DFT results

formula  space group  system  measured  theory  remark  result
PtPdNb  I4mm  -  -  DFT-HSE06  doubtful: differences from other cells or methods may come from unequal k-meshes, smearings or other settings  lowest optical phonon at the zone centre (negative if imaginary) 130.4 cm⁻¹
AgPtMg2  P4/mmm  -  -  DFT (LDA)  -  lowest optical phonon at the zone centre (negative if imaginary) 87.30 cm⁻¹
Rb2BiOF5  I4mm  -  -  DFT-HSE06  -  theoretical smallest direct gap 3.928 eV
NaLiTeO4  I-4  -  -  DFT-PBEsol  -  elastic constant C33 24.79 GPa; elastic constant C44 9.50 GPa; Poisson's ratio (Hill average) 0.372; longitudinal speed of sound in a polycrystal 3.381 km/s; transverse speed of sound in a polycrystal 1.524 km/s; elastic Debye temperature 201.6 K
Ru2Mo3Cr  R-3m  -  -  DFT-r2SCAN  -  density 10.27 g/cm³; mean distance to the nearest neighbour 2.599 Å; lattice constant a 5.044 Å; lattice constant c 11.94 Å; mean distance from Cr to its 6 nearest neighbours 2.465 Å; mean distance from Mo to its 6 nearest neighbours 2.503 Å
Ag2Ir4CdMg5  I4/mmm  -  -  SevenNet-0 (machine-learned potential)  -  volume 16.6 Å³ per atom
KBaSb  F-43m  -  -  DFT-r2SCAN  doubtful  electron effective mass 0.25 electron masses
Nb4Ta3  I4/mmm  -0.8% biaxial strain parallel to (001)  -  PET-OMAD-S (machine-learned potential)  without LO-TO splitting  highest zone-center phonon 195 cm⁻¹
SrHfO3  Cmcm  on the lattice of SrPtO3  unstrained SrHfO3 (orthorhombic perovskite, Pnma): static permittivity 26.2 (300 K, parallel-plate capacitance)  DFT-PBEsol  -  static dielectric constant 22.3
Ba2ZrTiO6  Fm-3m  -  -  HLE17  -  theoretical smallest direct gap 2.513 eV
ordered Mg0.6Zn0.4  P-3m1  -  -  DFT-HSE06  -  density of states within about 0.2 eV of the Fermi level 0.196 states/eV per atom
Zn4HgSeTe4  I-4  -  -  B3LYP  -  theoretical band gap 1.82 eV
Zn2CdMgS4  R3m  -2.4% [11-20] uniaxial strain  -  DFT-PBEsol  -  energy relative to the unstrained cell 2.655 meV/atom; uniaxial stress, positive in tension -1.669 GPa
SnCu4SiS6  Cm  -2.4% biaxial strain parallel to (001)  -  DFT-r2SCAN  without LO-TO splitting  highest zone-center phonon 542 cm⁻¹
Cd2PbSe3  P3m1  -  -  DFT-r2SCAN  -  formation energy -0.64 eV per atom
Cd7S3Te4  Imm2  -  -  DFT-HSE06  -  theoretical band gap 1.03 eV
ordered Mg0.25Zn0.75Te  P3m1  -  Mg0.25Zn0.75Te (alloy, F-43m): band gap 2.4 eV (UV-vis-NIR transmittance)  DFT-r2SCAN  -  theoretical smallest direct gap 1.839 eV
SnTa2Mg  P4/mmm  -  -  PET-MAD-S 1.6 (machine-learned potential)  without LO-TO splitting  highest zone-center phonon 313 cm⁻¹
CdZn2BeTe4  P-42m  -  -  DFT-PBEsol  -  lowest optical phonon at the zone centre (negative if imaginary) 45.27 cm⁻¹; mean electronic relative permittivity 8.619; long-wavelength refractive index (mean over directions) 2.936
CuRh2MgB  P4/mmm  lattice fixed to that of MgRh2PtB  -  AM05  -  density of states within about 0.2 eV of the Fermi level 0.199 states/eV per atom
D03 Fe3Si  -  -3.6% [110] uniaxial strain, lateral dimensions fixed  -  DFT-r2SCAN  without LO-TO splitting  highest zone-center phonon 390 cm⁻¹
RbCsZnO2  I4mm  -  -  DFT-HSE06  -  density 4.091 g/cm³; mean distance to the nearest neighbour 2.198 Å; lattice constant a 4.321 Å; lattice constant c 13.73 Å; mean distance from the Cs site to its 5 nearest neighbours 3.052 Å
ScPbO2F  P21/m  -  -  SevenNet-0 (machine-learned potential)  -  formation energy -2.70 eV per atom
WO2  C2/c  -  -  r2SCAN+D3(BJ)  -  density of states within about 0.2 eV of the Fermi level 0.306 states/eV per atom